{"formula": "CdZn2Te3", "sg": "P31m", "xc": "PBEsol", "remark": "doubtful", "static εr": 11}
{"formula": "PbCl2-type cadmium difluoride", "xc": "PBEsol", "static εr": 13, "expt.": "CdF2 (Fm-3m): static permittivity = 8.33 (300 K, at 0.1-10 MHz)"}
{"formula": "Rb2SiGeH6", "sg": "Pm", "xc": "PBEsol", "static εr": 7}
{"formula": "NbRhGe", "sg": "F-43m", "xc": "PBEsol", "remark": "doubtful", "static εr": 31}
{"formula": "ordered AlAs0.75Sb0.25", "sg": "Pmm2", "xc": "PBEsol", "remark": "doubtful", "static εr": 12}
{"formula": "MgLu2GeO6", "sg": "R3", "case": "+1.2% (0001) biaxial strain", "xc": "r2SCAN", "static εr": 14}
{"formula": "K4AuHCl2", "sg": "P2/m", "xc": "PBEsol", "static εr": 9}
{"formula": "BaB2GeO6", "sg": "R-3", "case": "-1.5% uniaxial strain parallel to [0001]", "xc": "PBEsol", "static εr": 11}
{"formula": "Ba6S5Te", "sg": "C2/m", "case": "+6.75% shear strain between [001] and [010]", "xc": "r2SCAN", "static εr": 15}
{"formula": "Cd3S2Se", "sg": "R3m", "xc": "r2SCAN", "remark": "doubtful", "static εr": 9}
{"formula": "Ca2SeF2", "sg": "I4/mmm", "xc": "r2SCAN+D3(BJ)", "static εr": 13}
{"formula": "post-perovskite magnesium metagermanate", "sg": "Cmcm", "case": "+1% (100) biaxial strain", "xc": "r2SCAN", "static εr": 27, "expt.": "unstrained MgGeO3 (Pbca): static permittivity = 6.8 (polycrystal, microwave dielectric measurement)"}
{"formula": "ZnIn2SnO6", "sg": "R-3", "xc": "PBEsol", "remark": "doubtful", "static εr": 14}
{"formula": "titanite-type CaAlSiO4F", "xc": "r2SCAN", "static εr": 9}
{"formula": "BeCN2", "sg": "I-42d", "xc": "PBEsol", "static εr": 7}
{"formula": "CaSn2Se3", "sg": "Immm", "xc": "PBEsol", "remark": "doubtful: two programs disagree under PBEsol", "static εr": 96}
{"formula": "Ga5AlN6", "sg": "Cmmm", "case": "-1% (001) biaxial strain", "xc": "r2SCAN", "static εr": 43}
{"formula": "BaZnO2", "sg": "Cmcm", "xc": "PBEsol", "static εr": 19}
{"formula": "SrPb2F6", "sg": "Immm", "xc": "PBEsol", "static εr": 20}
{"formula": "ramsdellite-type titanium(IV) oxide", "xc": "r2SCAN", "remark": "doubtful: two programs disagree under PBEsol", "static εr": 54, "expt.": "TiO2 (rutile, P42/mnm): static permittivity = 100 (ceramic)"}
{"formula": "BeZn3Se2Te2", "sg": "Pmm2", "xc": "PBEsol", "static εr": 11}
{"formula": "BaCaAg2Te2F2", "sg": "P4mm", "case": "at 1 GPa", "xc": "PBEsol", "static εr": 16}
{"formula": "ordered Ga0.2Al0.8P0.4As0.6", "sg": "I-4m2", "case": "under uniaxial strain of +1.5% in the [110] direction, other dimensions fixed", "xc": "r2SCAN", "static εr": 10}
{"formula": "ordered PbZnSe1.5Te0.5", "sg": "C2", "xc": "r2SCAN", "static εr": 13}
{"formula": "HfZrGe2O8", "sg": "I-4m2", "xc": "r2SCAN", "static εr": 14}
{"formula": "SrBePH", "sg": "P3m1", "xc": "PBEsol", "static εr": 13}
{"formula": "Y2CN2O2", "sg": "P-3m1", "case": "lattice fixed to that of Lu2CN2O2", "xc": "r2SCAN", "static εr": 10}
{"formula": "SrSiF6", "sg": "R-3", "case": "on the lattice of CaSiF6", "xc": "r2SCAN", "static εr": 5}
{"formula": "Mg2LuNbO6", "sg": "R3", "xc": "r2SCAN", "static εr": 17}
{"formula": "gallium(II) oxide", "sg": "Imm2", "case": "+1% uniaxial strain parallel to [010]", "xc": "r2SCAN", "static εr": 8}
{"formula": "Mg4ZnS3Se2", "sg": "R3m", "xc": "PBEsol", "static εr": 8}
{"formula": "Li2TiN2", "sg": "P-3m1", "case": "+1.2% uniaxial strain parallel to [1-100]", "xc": "PBEsol", "remark": "doubtful: two programs disagree under PBEsol", "static εr": 135}